## Ba2Cl2CsP [P-6m2, No. 187]
PBE results
a: 4.581 Å
unit-cell edge length c: 12.59 Å
calculated density: 3.696 g/cm3
average nearest-neighbour interatomic distance: 3.334 Å

## Cd3In2O8Si [Cm, No. 8], biaxially strained by -2% in the (100) plane
MACE-MPA-0 (machine-learned potential) results
V/N: 13 Å³/atom

## Co3Pt3PdZn [P4mm]
PBE results
computed band gap: 0.0 eV

## Cl2Li5PS4 [Amm2, No. 38]
r2SCAN results
calculated density: 1.992 g/cm3
average nearest-neighbour interatomic distance: 2.218 Å
a: 7.158 Å
unit cell dimension b: 10.37 Å
unit-cell edge length c: 5.952 Å
average first-shell bond length around the Li site: 2.444 Å

## Li8O6W [R-3, No. 148]
PBEsol results
a: 5.370 Å
unit-cell edge length c: 15.30 Å
calculated density: 4.372 g/cm3
average nearest-neighbour interatomic distance: 1.913 Å
minimum distance from Li to its nearest neighbors: 1.863 Å
first-shell Li bond distance (max.): 2.542 Å

## TiO2 [Pca21], on the lattice of HfO2
PBEsol0 results
computed band gap: 4.1 eV
measured: TiO2 (TiO2(B)): band gap = 3.0 eV (n-type)

## C15 Al2Sc [Fd-3m, No. 227]
SevenNet-l3i5 (machine-learned potential) results
remark: without LO-TO splitting
highest Γ-point phonon frequency: 429 cm^-1

## Zr2Ti2NbN5 [Immm]
vdW-DF-cx results
V/N: 11 Å³/atom

## L12 Pd3Fe [Pm-3m], -2.4% biaxial strain in the (001) plane
MEAM (force field) results
ΔE vs. the undeformed cell: 8.717 meV per atom
⟨σ∥⟩ (tension positive): -4.315 GPa

## Hf2S3Se, 2D slab, in-plane uniaxial ε = +1.5%, ⊥ shortest lattice translation
HSE06@PBE results
VBM depth below vacuum: 6.5 eV

## B3CrFe2 [Amm2, No. 38]
WC results
density of states N(E) averaged over approximately EF ± 0.4 eV: 0.636 states/eV per atom
spin polarization near the Fermi level: -17.12 %
maximum site-projected spin moment: 1.726 Bohr magnetons

## Ge3Si [R3m], +2.4% shear strain between [0001] and [11-20]
GFN1-xTB (tight binding) results
ΔE vs. the undeformed cell: 1.413 meV per atom
shear stress τ: 0.794 GPa

## AlN [P-6m2, No. 187]
vdW-DF-C09 results
V/N: 11 Å³/atom
measured: AlN (P63mc): volume = 10.43 Å³/atom (diffraction)

## γ-InSe [R3m], +1% uniaxial strain along [0001]
optB88-vdW results
lowest Γ-point phonon frequency excluding acoustic modes (imaginary reported as negative): 43.34 cm^-1

## Ni3Sn4 [C2/m, No. 12], biaxially strained by +1% in the (001) plane
PBEsol results
density of states N(E) averaged over approximately EF ± 0.2 eV: 0.419 states/eV per atom
ΔE vs. the undeformed cell: 1.976 meV per atom
⟨σ∥⟩ (tension positive): 1.807 GPa

## Ge2NbTa [Pmm2, No. 25]
PW91 results
density of states N(E) averaged over approximately EF ± 0.2 eV: 0.398 states/eV per atom
⟨vF⟩: 5.995 10⁵ m/s